Calculated properties

Crystal; Symmetry; Case; Functional; Remark; Result; experiment
hexagonal molybdenum phosphide; -; -; DFT-PBEsol; -; "DOS near EF (about ±0.2 eV) 0.385 states/eV per atom; mean Fermi velocity ⟨vF⟩ 6.291 10⁵ m/s"; -
NbSiC2; P63mc; -; DFT (LDA); without LO-TO splitting; highest Γ-point phonon frequency 723 1/cm; -
ScInAl2N4; P2/m; Vac_N^{0} (next to 3 Al, 1 In and 2 Sc), relative to the pure elements, supercell of 32 atoms; DFT-PBE; -; ΔEf 3.2 eV; -
layered Li2MnO3; -; Vac_Li^{0} (site 2 of 3), relative to the pure elements, supercell of 36 atoms; DFT-PBEsol; -; ΔEf 4.1 eV; -
GaAl2P2As; Imm2; neutral As-on-P antisite, 30-atom cell; DFT-PBEsol; -; "average outward relaxation of the first-neighbor shell around the defect 0.064 Å; maximum host-atom displacement Δr_max 0.068 Å"; -
(100)-oriented Hf2Pd surface; I4/mmm; 6.5 Å slab; DFT-PBEsol; -; DOS near EF (about ±0.2 eV) 0.723 states/eV per atom; -
(11-20)-oriented Cr2CO surface; P-6m2; 8.2 Å slab; revPBE; doubtful: it includes the strain energy of another functional's geometry; surface formation energy 1.7 J/m^2; -
InGa2Al2As5; Cm; -; DFT-r2SCAN; -; computed minimum direct energy gap 1.026 eV; -
NaBiSSe; R3m; (11-20) surface, 8.2 Å film; HSE06@PBE; -; computed energy gap 2.3 eV; -
tetragonal BaO2; I4/mmm; (110) surface, 16.0 Å film; r2SCAN+D3(BJ); -; ionization potential 3.3 eV; -
awaruite (Ni3Fe); -; Zn_Ni, 1-in-24 replacement; DFT-PBE; -; "lattice parameter along the a axis 3.551 Å; mean dopant–neighbour distance over the 12 closest atoms 2.538 Å; volumetric strain based on volume per atom 0.803 %"; -
Y2GaAlN4; P2/m; Pb_Ga, 1-in-4 replacement; DFT-PBEsol; doubtful; substitution energy 3.4 eV; -
antimony sulfide (Sb2S3); R-3m; sheet, 3 monolayers; DFT (LDA); -; computed energy gap 0.3 eV; bulk Sb2S3 (Pnma): band gap = 1.62 eV
C54 TiSi2; Fddd; (001) surface, 4.2 Å film; MACE-MPA-0 (machine-learned potential); -; surface formation energy 1.7 J/m^2; -
(110)-oriented B2 rhodium aluminide surface; Pm-3m; 8.5 Å slab; PET-OMAD-S (machine-learned potential); -; surface formation energy 1.9 J/m^2; -
dihafnium sulfide (Hf2S); P63/mmc; -; PET-OMAD-S (machine-learned potential); -; E_form -1.1 eV atom⁻¹; -
(101)-oriented L10 NiFe surface; P4/mmm; 12.1 Å slab; RPBE; -; "DOS near EF (about ±0.2 eV) 0.756 states/eV per atom; spin polarization ratio near the Fermi energy -55.97 %; largest on-site spin moment 2.787 μ_B"; -
LiInW2O6; Fm-3m; -; DFT (LDA); -; DOS near EF (about ±0.4 eV) 0.227 states/eV per atom; -
(10-10)-oriented wurtzite silicon carbide surface; -; 8.0 Å film with H-terminated surfaces; DFT-PBEsol; -; electron affinity (EA) 2.2 eV; -
palladium(II) fluoride (PdF2); Pa-3; (001) surface, 5.3 Å slab; DFT-r2SCAN; doubtful: the cells may differ in a second way, such as a distortion that only some of them made, so their differences needn't come from the stated change; electron affinity (EA) 6.1 eV; -
antimony selenoiodide (SbSeI); Pnma; Se_I^{0}, periodic cell with 24 atoms; PBE+D3(BJ); -; "average outward relaxation of the first-neighbor shell around the defect -0.179 Å; maximum host-atom displacement Δr_max 0.181 Å"; -
manganese(II) sulfide (MnS); Fm-3m; Vac_S^{0}, periodic cell with 32 atoms; DFT (LDA); -; "DOS near EF (about ±0.4 eV) 0.836 states/eV per atom; spin polarization ratio near the Fermi energy -15.29 %; net magnetic moment of the simulation cell (spin only) 50.4 μ_B; largest on-site spin moment 3.305 μ_B"; -
cadmium oxide (CdO); F-43m; (110) surface, 7.3 Å slab; RPBE+D3; -; electron affinity (EA) 4.8 eV; -
In3Al2P3As2; Cm; -; PET-OMat-S (machine-learned potential); -; "shear modulus (VRH average) 33.65 GPa; Young's modulus (Voigt–Reuss–Hill average) 85.45 GPa"; -
aluminum oxide (Al2O3); R-3; (11-20) surface, 7.2 Å slab; HSE06@PBE; -; ionization potential 8.6 eV; -
Li2AlGaI8; I-42m; -; PBE+D3(BJ); -; V/N 34 A^3/atom; -
(11-20)-oriented ordered Ba0.5Sr0.5F2 surface; R-3m; 8.6 Å slab; DFT-PBEsol; doubtful: it includes the strain energy of another functional's geometry; surface formation energy 0.5 J/m^2; -
ZrWC2; R-3m; neutral Zr-on-W antisite, 28-atom cell; DFT-PBEsol; -; "average outward relaxation of the first-neighbor shell around the defect 0.058 Å; maximum host-atom displacement Δr_max 0.062 Å"; -
ZrCl4; P2/c; -; PBE+D3(BJ); doubtful; V/N 28 A^3/atom; volume = 27.82 Å³/atom (diffraction)
(001)-oriented CoNiSi4 surface; C2/m; 19.3 Å slab; DFT-PBEsol; -; DOS near EF (about ±0.2 eV) 0.285 states/eV per atom; -
Ta4NbVC2N4; P3m1; -; MACE-MPA-0 (machine-learned potential); -; E_form -0.7 eV atom⁻¹; -
YRh2Si2; I4/mmm; -; DFT-r2SCAN; -; computed energy gap 0.0 eV; -